| Formula | Space group | System | Theory | Volume [Å³ per atom] | experimental value |
|---|---|---|---|---|---|
| radium oxide | #194 | - | DFT-PBEsol | 22 | - |
| Pd$_{3}$Au | #65 | - | DFT (r2SCAN) | 16 | - |
| MnCo3Al2 | P-3m1 | +1.5% uniaxial strain along [0001] | DFT-PBEsol | 11 | - |
| Cr2MoVN4 | P-6m2 | - | DFT (r2SCAN) | 9 | - |
| ordered CaMgSi$_{0.5}$Ge$_{0.5}$ | #26 | - | MACE-MPA-0 (machine-learned potential) | 23 | - |
| HfU$_{2}$ | #191 | - | DFT-PBEsol | 20 | - |
| PbCsCO$_{3}$F | #187 | - | hybrid DFT (HSE06) | 18 | volume 18.35 Å³/atom (293 K, diffraction) |
| Al4Si3GeO14 | R-3m | - | rigid-ion Morse (force field) | 9 | - |
| Au3TaSe4 | P-42m | - | DFT-PBEsol | 23 | - |
| CoPd$_{2}$Hf | #123 | - | MS2 | 15 | - |
| C14H9I | Pnma | at 6 GPa | vdW-DF3-opt1 | 9 | C14H9I (Pnma) at ambient pressure: volume 11.48 Å³/atom (293 K, diffraction) |
| MgLa3Ru | Pm-3m | - | DFT (r2SCAN) | 34 | - |
| CsKGe2Sb2 | P3m1 | - | DFT-PBEsol | 33 | - |
| LuNaTe$_{2}$ | #156 | P3m1-ordered, unlike-pair fraction 25% | DFT (r2SCAN) | 30 | - |
| AgGe$_{2}$As$_{3}$ | #44 | - | PET-OMat-S (machine-learned potential) | 25 | - |
| L21 GaMnCo$_{2}$ | - | ε_[110] = -1.6%, uniaxial | MACE-MPA-0 (machine-learned potential) | 12 | - |